First-principles data

At the GGA-PBEsol level, tetragonal Mg3BN3 (magnesium boron nitride) (P4/mmm) (-2.4% [110] uniaxial strain) shows a cell volume per atom of 11 Å³ per atom. In experiments on unstrained Mg3BN3 (P63/mmc), the volume is 12.46 Å³/atom (diffraction).